Computed values

MACE-MPA-0 (machine-learned potential) run on NbCo2Ni in P4/mmm, tetragonal finished: shear modulus (VRH average) = 123.2 GPa, modulus of elasticity (Hill average) = 317.3 GPa, second-order elastic constant C11 = 373.9 GPa, second-order elastic constant C12 = 180.0 GPa, second-order elastic constant C13 = 191.0 GPa, second-order elastic constant C33 = 369.3 GPa
EAM (force field) run on CoNi5 in P-6m2 finished: shear modulus (VRH average) = 72.56 GPa, modulus of elasticity (Hill average) = 189.5 GPa, second-order elastic constant C11 = 297.2 GPa, second-order elastic constant C12 = 141.8 GPa, second-order elastic constant C13 = 83.93 GPa, second-order elastic constant C33 = 262.8 GPa
MACE-MPA-0 (machine-learned potential) run on Sc6N3S2O in C2/m finished: shear modulus (VRH average) = 97.73 GPa, modulus of elasticity (Hill average) = 238.5 GPa, largest normal-mode wavenumber at the simulation cell's Brillouin-zone center = 458.8 cm^-1, mixing enthalpy with respect to R-3m Sc2NO and R-3m Sc2NS = 72.31 meV per atom, Poisson's ratio (Voigt–Reuss–Hill average) = 0.220, speed of sound (longitudinal, polycrystalline) = 8.142 km s⁻¹
DFT (PBEsol) run on Bi2AsSeS in C2/m, monoclinic finished: shear modulus (VRH average) = 20.54 GPa, modulus of elasticity (Hill average) = 52.36 GPa, largest normal-mode wavenumber at the simulation cell's Brillouin-zone center = 270.1 cm^-1, mixing enthalpy with respect to C2/m Bi2AsS2 and C2/m Bi2AsSe2 = 0.976 meV per atom, Poisson's ratio (Voigt–Reuss–Hill average) = 0.275, speed of sound (longitudinal, polycrystalline) = 2.921 km s⁻¹
PET-OMAD-S (machine-learned potential) run on MoVCu2Ge4 in P4mm, tetragonal finished: shear modulus (VRH average) = 70.74 GPa, modulus of elasticity (Hill average) = 183.4 GPa, second-order elastic constant C11 = 224.3 GPa, second-order elastic constant C12 = 148.8 GPa, second-order elastic constant C13 = 98.07 GPa, second-order elastic constant C33 = 218.5 GPa
MACE-MPA-0 (machine-learned potential) run on BaSr2Cu3O6 in C2/m, monoclinic finished: shear modulus (VRH average) = 59.74 GPa, modulus of elasticity (Hill average) = 150.9 GPa, largest normal-mode wavenumber at the simulation cell's Brillouin-zone center = 454.5 cm^-1, mixing enthalpy with respect to P4/mmm SrCuO2 and P4/mmm BaCuO2 = 12.39 meV per atom, Poisson's ratio (Voigt–Reuss–Hill average) = 0.264, speed of sound (longitudinal, polycrystalline) = 5.662 km s⁻¹
PET-OMAD-S (machine-learned potential) run on LaCu4In in Cmmm, orthorhombic finished: shear modulus (VRH average) = 31.52 GPa, modulus of elasticity (Hill average) = 84.91 GPa, Poisson's ratio (Voigt–Reuss–Hill average) = 0.347, speed of sound (longitudinal, polycrystalline) = 4.029 km s⁻¹, vt (polycrystal) = 1.952 km s⁻¹, elastic-constant Debye temperature TD = 254.0 K
DFT (PBEsol) run on Y5LuN6 in C2/m, monoclinic finished: shear modulus (VRH average) = 132.3 GPa, modulus of elasticity (Hill average) = 316.5 GPa, Poisson's ratio (Voigt–Reuss–Hill average) = 0.196, speed of sound (longitudinal, polycrystalline) = 7.118 km s⁻¹, vt (polycrystal) = 4.378 km s⁻¹, elastic-constant Debye temperature TD = 595.4 K
SevenNet-0 (machine-learned potential) run on ScGaAl3As5 in Imm2, orthorhombic finished: shear modulus (VRH average) = 21.51 GPa, modulus of elasticity (Hill average) = 58.10 GPa, Poisson's ratio (Voigt–Reuss–Hill average) = 0.351, speed of sound (longitudinal, polycrystalline) = 4.919 km s⁻¹, vt (polycrystal) = 2.358 km s⁻¹, elastic-constant Debye temperature TD = 271.9 K
DFT (PBEsol) run on RuAl2 in Fddd, orthorhombic, at 2 GPa finished: shear modulus (VRH average) = 113.5 GPa, modulus of elasticity (Hill average) = 283.7 GPa, Poisson's ratio (Voigt–Reuss–Hill average) = 0.249, speed of sound (longitudinal, polycrystalline) = 7.330 km s⁻¹, vt (polycrystal) = 4.235 km s⁻¹, elastic-constant Debye temperature TD = 587.0 K [experiment: RuAl2 (orthorhombic TiSi2 type, Fddd) at ambient pressure: Debye temperature = 520 K (ceramic, from elastic constants, ultrasonic pulse echo)]
PET-OMAD-S (machine-learned potential) run on Cd6SSe2Te3 in P3m1 finished: shear modulus (VRH average) = 14.05 GPa, modulus of elasticity (Hill average) = 38.20 GPa, second-order elastic constant C11 = 64.11 GPa, second-order elastic constant C12 = 37.35 GPa, second-order elastic constant C13 = 32.59 GPa, second-order elastic constant C33 = 75.33 GPa
SevenNet-0 (machine-learned potential) run on La2AuSi in Amm2 finished: shear modulus (VRH average) = 15.40 GPa, modulus of elasticity (Hill average) = 42.82 GPa, Poisson's ratio (Voigt–Reuss–Hill average) = 0.390, speed of sound (longitudinal, polycrystalline) = 3.367 km s⁻¹, vt (polycrystal) = 1.429 km s⁻¹, elastic-constant Debye temperature TD = 159.0 K
PET-OMAD-S (machine-learned potential) run on VAsP in C2/m, monoclinic finished: shear modulus (VRH average) = 88.69 GPa, modulus of elasticity (Hill average) = 219.3 GPa, Poisson's ratio (Voigt–Reuss–Hill average) = 0.237, speed of sound (longitudinal, polycrystalline) = 6.568 km s⁻¹, vt (polycrystal) = 3.858 km s⁻¹, elastic-constant Debye temperature TD = 521.3 K
SevenNet-0 (machine-learned potential) run on Li2AgPSe3S in Cm, monoclinic (remark: doubtful: it relaxed to a cell whose proportions differ from the given one's by over 8%) finished: shear modulus (VRH average) = 5.10 GPa, modulus of elasticity (Hill average) = 14.04 GPa, largest normal-mode wavenumber at the simulation cell's Brillouin-zone center = 492.3 cm^-1, mixing enthalpy with respect to I-42m Li2AgPS4 and I-42m Li2AgPSe4 = -1.961 meV per atom, Poisson's ratio (Voigt–Reuss–Hill average) = 0.377, speed of sound (longitudinal, polycrystalline) = 2.631 km s⁻¹
DFT (PBEsol) run on RbSnAlF6 in P1 finished: shear modulus (VRH average) = 12.53 GPa, modulus of elasticity (Hill average) = 31.27 GPa, Poisson's ratio (Voigt–Reuss–Hill average) = 0.248, speed of sound (longitudinal, polycrystalline) = 3.058 km s⁻¹, vt (polycrystal) = 1.771 km s⁻¹
BEEF-vdW run on Ti3Cu in Pm-3n, cubic finished: shear modulus (VRH average) = 50.71 GPa, modulus of elasticity (Hill average) = 133.2 GPa, second-order elastic constant C11 = 212.7 GPa, second-order elastic constant C12 = 71.54 GPa, second-order elastic constant C44 = 40.55 GPa, Poisson's ratio (Voigt–Reuss–Hill average) = 0.313